## GeSbTi (113) surface (P4/nmm)
r2SCAN meta-GGA results
E_surf: 1.12 J/m2

## CuInY (11-21) surface (P-62m)
PET-MAD, on structures that it relaxed and DFT didn't results
remark: on the YCu side of (11−21), nearest to Cu and Y
energy barrier for N2(ads) dissociation from a machine learning force field (MLFF), with structures optimised by the same model: 0.91 eV
E_ads(dissociated N2, adjacent fragments, MLIP//MLIP): -1.93 eV

## RhTaTe2 (P3m1)
r2SCAN+rVV10 results
energy cost of the most favourable interchange of two atoms of different species: 4.66 eV

## CaTe (P63/mmc)
HSE06 hybrid DFT results
calculated minimum direct band gap: 2.85 eV

## HfO2: monoclinic HfO2 with 1 C, 1 N and 1 H added, and 1 O removed, structure eeee02
Our DFT code (PBEsol) results
relative energy (starting structure = 0): -5.82 eV

## BPb4Pt6 (R-3m)
GGA-PBE results
average volume per atom: 20.4 Å³ per atom

## half-Heusler RuSbV (110) surface (F-43m)
r2SCAN+rVV10 results
ionization potential: 4.48 eV

## As2Th (101) surface (Pnma)
r2SCAN+rVV10 results
E_surf: 1.30 J/m2

## calcium impurity in a 700-nanometer Ga14In22N36 film doped to a level of 2.5 × 10¹⁷ per cubic centimeter
VASP (PBE+U) results
defect level above the VBM: 0.4379 eV
decimal logarithm of the non-radiative Shockley–Read–Hall lifetime: -9.17 s
open circuit voltage (Voc): 0.905 V
solar cell efficiency η: 6.29 %
common logarithm of the dark current: -15.4 A/cm²

## Si: the Si(001) surface with 1 B, 2 Cl and 2 H added, structure dbf428
Our DFT code (PBEsol) results
relative energy (starting structure = 0): 0.21 eV

## 10^17 cm⁻³ Be-doped BP from growth at 1100 °C and anion share 0.5
HSE (25% exact exchange, 33% in cubic BN) defect energies in mass action results
common logarithm of the number of holes per cubic centimeter: 16.92
supersaturation of the dopant: -0.750 eV

## CaRhSi (211) surface (P213)
r2SCAN meta-GGA results
E_surf: 1.12 J/m2

## Ta4Si3As5 (P-42m)
r2SCAN meta-GGA results
net magnetic moment μ: 0.00 μB per atom

## IrY (Cmcm)
r2SCAN+rVV10 results
average volume per atom: 21.4 Å³ per atom
measured: IrY (Pm-3m): volume 19.65 Å³/atom (diffraction)

## crystal of GaAs with beryllium doping of 10^16.4 per cm³, thermally annealed at 400 °C following 500 °C growth at anion share 0.7 under hydrogen at 10^−1 bar
Our DFT code (r2SCAN) results
remark: in holes, at the solubility limit
log10 of the maximum achievable doping in cm⁻³: 20.14

## AlBaGe (P-6m2)
GGA-PBE results
net magnetic moment μ: 0.00 μB per atom

## CHA-type SiGeO4 with 12 CH2 bridges
Our DFT code (PBE-D3) results
refractive index: 1.587
static relative permittivity: 3.78
mass per unit volume: 1.96 g/cm³

## CsSrHfF7 (Imma), no spin
r2SCAN meta-GGA results
formation energy from the elements: -3.89 eV atom⁻¹

## CuPbS3Y (Pnma)
r2SCAN+rVV10 results
formation energy from the elements: -1.32 eV atom⁻¹

## Cl12PbZn4 (P312)
rev-vdW-DF2 results
average volume per atom: 23.2 Å³ per atom

## Ga26In10N36:Sr (25 nm thick)
VASP (PBE+U) results
defect level above the VBM: 0.7844 eV
decimal logarithm of the non-radiative Shockley–Read–Hall lifetime: -3.71 s
log₁₀ IQE at 10 A/cm²: 1.95 %

## Cl6Cs2ErNa (Fm-3m)
r2SCAN+rVV10 results
formation energy from the elements: -2.54 eV atom⁻¹
measured: formation enthalpy -2405 kJ/mol (ideal cryolite (elpasolite), cubic, single crystal, 298 K, solution calorimetry with thermochemical cycle)

## Hf2LiTe3 (0001) surface (P63/mmc)
r2SCAN+rVV10 results
work function: 2.68 eV

## BiCePd (P63/mmc)
r2SCAN+rVV10 results
crystallographic density D_x: 9.89 g/cm³
energy relative to competing phases: 77 meV atom⁻¹
atomization energy per atom: 4.70 eV atom⁻¹
electronic DOS g(E_F): 0.14 per eV per atom